GaAlAsSb [P3m1]
functional: LDA
formation energy from the elements: -0.21 eV atom⁻¹

Fe [Im-3m], biaxial ε_∥ = -0.8%, (001) plane
functional: MACE-MPA-0 (machine-learned potential)
strain energy per atom: 1.324 meV per atom
avg. in-plane stress (+ = tension): -2.221 GPa

hcp Mg, biaxial ε_∥ = +3%, (10-10) plane
functional: r²SCAN
mean atomic volume: 23.3 A^3/atom
experiment: unstrained Mg (P63/mmc): volume = 23.79 Å³/atom (diffraction)

TiN [I4/mmm]
functional: PBE+D3(BJ)
total magnetic moment per atom: 0.09 μB/atom

LuScAl2O6 [Fm-3m]
functional: PW91
harmonic average of the effective mass of holes over crystal directions: 0.682 m₀

BaMg2P2 [P-3m1], +1.5% biaxial strain in the (0001) plane
functional: WC
calculated smallest valence-to-conduction band gap at the same k-point: 1.735 eV

CrFeCu4Ge2 [R-3m]
functional: PET-OMat-S (machine-learned potential)
remark: without LO-TO splitting
maximum zone-center phonon frequency (no LO-TO splitting): 220 cm-1

HfSn2S5Se, atomically thin sheet, in-plane ε_xx = ε_yy = -0.75%
functional: HSE06@PBE
remark: doubtful
electron affinity χ: 5.29 eV

CoFe [Cmmm], -0.5% [001] uniaxial strain
functional: PBE
total magnetic moment per atom: 2.13 μB/atom
experiment: unstrained CoFe (Pm-3m): saturation moment per atom = 2.42 μB (ordered alloy)

RuAl [P-6m2]
functional: PBEsol
ρ: 7.749 g/cc
average nearest-neighbor distance ⟨d_NN⟩: 2.546 Å
cell length a: 2.859 Å
c-axis length: 3.875 Å
average Al-site bond length (12 nearest neighbors): 2.702 Å
experiment: RuAl (CsCl type (B2), Pm-3m): density = 7.87 g/cm³ (theoretical density)

HgZnAsI [P3m1]
functional: PBEsol+D3(BJ)
formation energy from the elements: -0.15 eV atom⁻¹

InScAlN3 [Cm]
functional: PBE
remark: doubtful
harmonic average of the effective mass of holes over crystal directions: 1.120 m₀

Ti2Nb2CN3 [Pmmm], -1% biaxial strain in the (100) plane
functional: LDA
remark: doubtful: the k-mesh, or the interpolation on it, may be too coarse
electronic density of states near the Fermi level (within about 0.2 eV): 0.395 states/eV per atom

WSTe [P-6m2]
functional: r²SCAN+rVV10
calculated energy gap: 0.00 eV

Sn [Cmcm]
functional: PBEsol
ρ: 5.233 g/cc
average nearest-neighbor distance ⟨d_NN⟩: 2.818 Å
cell length a: 4.621 Å
unit-cell parameter b: 12.84 Å
c-axis length: 15.24 Å
average Sn-site bond length (4 nearest neighbors): 2.837 Å
experiment: Sn (β (white), I41/amd): density = 7.31 g/cm³ (293 K)

TiAl2 [Cmmm], +1% [010] uniaxial strain
functional: EAM (force field)
remark: without LO-TO splitting
maximum zone-center phonon frequency (no LO-TO splitting): 399 cm-1